Computed values

RPA@r2SCAN gives strontium technetium oxide (Sr2TcO4) (I4/mmm, no. 139) a formation energy of -2.5 eV/atom.
PBEsol+D3(BJ) predicts that germanium disulphide (P4_2/nmc, no. 137) (remark: doubtful: it relaxed to a cell whose proportions differ from the given one's by over 8%) has a volume of 21 Å³/atom. Experimentally, GeS2 (I-42d) has a volume of 22.88 Å³/atom (diffraction).